Computed values

IrTiGe [#187], -1.5% uniaxial strain along [0001]
functional: r2SCAN+SOC
atomic volume: 15 Å³ per atom

Ti3C2N [#164], +0.8% uniaxial strain along [1-100]
functional: GGA-PBEsol
atomic volume: 10 Å³ per atom

Al2CuNi [#160]
functional: optB86b-vdW
atomic volume: 13 Å³ per atom

Zn3Pd2Nb [#99]
functional: r2SCAN meta-GGA
atomic volume: 15 Å³ per atom

Al3Co2 [#164]
functional: HSE06 hybrid DFT
atomic volume: 13 Å³ per atom

ordered Ta0.5Nb1.5Se [#99]
functional: r2SCAN+D3(BJ)
atomic volume: 19 Å³ per atom

PtCu3 [#25]
functional: GGA-PBEsol
atomic volume: 12 Å³ per atom

AuWHf2 [#65]
functional: r2SCAN+D3(BJ)
atomic volume: 19 Å³ per atom

Pd3W [#69]
functional: vdW-DF3-opt1
atomic volume: 15 Å³ per atom

h-boron nitride [#194]
functional: GFN1-xTB (tight binding)
atomic volume: 9 Å³ per atom
expt.: volume 9.04 Å³/atom (diffraction)

MoSnS4 [#160]
functional: HSE06+D3(BJ)
atomic volume: 19 Å³ per atom

SnHgCuNaSe4 [#82], +2.4% biaxial strain in the (110) plane
functional: r2SCAN+rVV10
atomic volume: 28 Å³ per atom

KBa2BiO [P4/mmm]
functional: BLYP+D3
atomic volume: 33 Å³ per atom

β-tellurium trioxide, -3% biaxial strain in the (11-20) plane
functional: MACE-MPA-0 (machine-learned potential)
atomic volume: 12 Å³ per atom
expt.: unstrained TeO3 (R-3c): volume 11.27 Å³/atom (diffraction)

yttrium monosilicide [#11]
functional: r2SCAN meta-GGA
atomic volume: 22 Å³ per atom

ZnKP [#187]
functional: r2SCAN meta-GGA
atomic volume: 24 Å³ per atom
expt.: ZnKP (P63/mmc): volume 24.48 Å³/atom (diffraction)

Lu4Se3O4 [#38]
functional: OFR2
atomic volume: 17 Å³ per atom

In2Y2S [#166], -1% biaxial strain in the (0001) plane
functional: HSE12s+SOC
atomic volume: 26 Å³ per atom

Zr2InAl [P4/mmm]
functional: r2SCAN meta-GGA
atomic volume: 21 Å³ per atom

RhMoZrHf [#99], at 6 GPa
functional: PET-OMat-S (machine-learned potential)
atomic volume: 17 Å³ per atom

ZnHg2Cd2Se5 [#8], -0.75% biaxial strain in the (001) plane
functional: LC-ωPBE
atomic volume: 26 Å³ per atom

PtZrS2Se2 [#6]
functional: r2SCAN+rVV10
atomic volume: 22 Å³ per atom

vacancy-ordered double perovskite cesium zirconium bromide
functional: DFT-LDA
atomic volume: 32 Å³ per atom

Te2SbAsI2 [#6]
functional: HSE06+D3(BJ)
atomic volume: 32 Å³ per atom